According to r²SCAN, rhombohedral GeTaN3 (space group R-3) has a calculated min. direct gap of 1.86 eV.
According to r²SCAN, the (110) surface of orthorhombic NiB (space group Cmcm) (NM calculation) has a work function of 4.81 eV.
According to derived from r²SCAN and from AFQMC on cohesion (with the RPA's size correction), wurtzite BeO has a cohesive energy density from auxiliary-field quantum Monte Carlo of 0.905 eV/Å³.
At the r²SCAN level, the (001) surface of triclinic Na6Li6Hf4Ti3S18 (space group P-1) shows a work function of 1.56 eV.
At the r²SCAN level, triclinic CaAg4O3 (space group P1) shows an E_f of -0.88 eV atom⁻¹.
According to HSE06, monoclinic Li6Mn2O5F3 (space group Cc) has an E_f of -2.35 eV atom⁻¹.
At the r²SCAN+U level, tetragonal Y2Cu2O5 (space group P42/m) shows a magnetic moment per atom of 0.00 μB/atom.
According to r²SCAN, tetragonal Ca3RuInP4 (space group P4/nmm) (remark: the magnetic order is undecided) has a magnetic moment per atom of 0.03 μB/atom.
At the r²SCAN+rVV10 level, the (112) surface of tetragonal BaCl2 (space group I41/amd) (remark: perhaps lowered by a distortion) shows a surface energy of 0.26 J m⁻².
At the r²SCAN+rVV10 level, monoclinic MoO2(SeO3) (space group P21/c) shows a magnetic moment per atom of 0.00 μB/atom.
According to r²SCAN, tetragonal W3Ni (space group P4/mmm) has a volume of 14.6 A^3/atom.
At the r²SCAN+rVV10 level, rhombohedral Mg3Sb2As4 (space group R-3m) shows a volume of 23.6 A^3/atom.
According to r²SCAN, Be4BP (space group Pnma) has a calculated density of 2.19 g/cm3, an energy above the convex hull of competing phases of 100 meV atom⁻¹, an E_coh of 4.21 eV atom⁻¹ and a density of states at the Fermi level of 0.06 per eV per atom.
According to r²SCAN, trigonal LaYGa2O6 (space group P31m) has an E_f of -2.89 eV atom⁻¹.
According to GGA-PBEsol, tetragonal Co2NiAl2 (space group I4mm) has a bulk modulus B_0 of 190 GPa.
According to the RPA on the rivals' mixture (on r²SCAN's orbitals), triclinic GaSnTaO6 (space group P-1) has a RPA energy with respect to decomposition products of 25 meV atom⁻¹.
According to r²SCAN, the (30-32) surface of FeNiP (space group P-62m) has a work function of 4.53 eV.
At the r²SCAN+rVV10 level, trigonal SbTeI (space group P3m1) shows an E_f of -0.26 eV atom⁻¹. In experiments on SbTeI (C2/m), the formation enthalpy is -0.193 eV per atom (at 298 K, by electromotive force measurements).
According to r²SCAN+rVV10, tetragonal TeI2 (space group I41/amd) has a magnetic moment per atom of 0.00 μB/atom.
At the r²SCAN+rVV10 level, monoclinic Ti2VSiP5 (space group C2/m) shows a calculated density of 4.00 g/cm3, an energy above the convex hull of competing phases of 246 meV atom⁻¹, an E_coh of 4.76 eV atom⁻¹ and a density of states at the Fermi level of 0.45 per eV per atom.
According to r²SCAN+rVV10, triclinic In23C40F37 (space group P1) has a volume of 14.6 A^3/atom.
At the r²SCAN+rVV10 level, GaCrMoTe4 (space group P3) shows a calculated density of 6.22 g/cm3, an energy above the convex hull of competing phases of 111 meV atom⁻¹, an E_coh of 3.53 eV atom⁻¹ and a density of states at the Fermi level of 0.28 per eV per atom.
At the r²SCAN level, the (312) surface of Mo2Si (space group I4/mcm) shows a work function of 4.47 eV.
According to r²SCAN+rVV10, hexagonal TiPt3Sb5 (space group P63/mmc) has a calculated density of 10.46 g/cm3, an energy above the convex hull of competing phases of 370 meV atom⁻¹, an E_coh of 4.41 eV atom⁻¹ and a density of states at the Fermi level of 0.53 per eV per atom.